Ga4P3As (P-4m2); PBE+D3; lowest optical phonon frequency at Γ (imaginary shown as negative): 71.57 cm^-1
GaAl2Sb3 (Cc, No. 9); PBEsol+D3(BJ); hole effective mass (harmonic mean over directions): 0.134 m_e
lithium indium disulfide (Pmmm, No. 47); PBE; volume: 25.3 Å3/atom [measured: LiInS2 (Pna21): volume 22.43 Å³/atom (diffraction)]
2H-zinc(II) sulfide, -3.6% biaxial strain parallel to (11-20); PBE; cell length a: 3.776 angstrom; c: 6.080 angstrom; density: 4.171 g/cm³; average nearest-neighbour interatomic distance: 2.319 angstrom; shortest S nearest-neighbour distance: 2.319 angstrom; first-shell S bond distance (max.): 2.342 angstrom [measured: unstrained ZnS (wurtzite 2H, P63mc): a = 3.81, c = 6.24 Å, density 4.09 g/cm³ (X-ray density)]
PbB2CGe (Ima2, No. 46), under 9 GPa pressure; PW91; electronic density of states near the Fermi level (within about 0.2 eV): 0.156 states/eV per atom
HgMgSeTe (Pmm2); HSEsol; calculated lowest direct band-gap energy E_dir: 1.020 eV
Sr4RuIrO8 (C2/m, No. 12), -1% biaxial strain parallel to (010); PBEsol; calculated E_gap: 0.00 eV
Co3Cu3Sn2 (Pmm2, No. 25), uniaxial [100] strain of +1.2%; SevenNet-0 (machine-learned potential); ΔE vs. the undeformed cell: 0.547 meV per atom; σ (uniaxial, tension positive): 1.069 GPa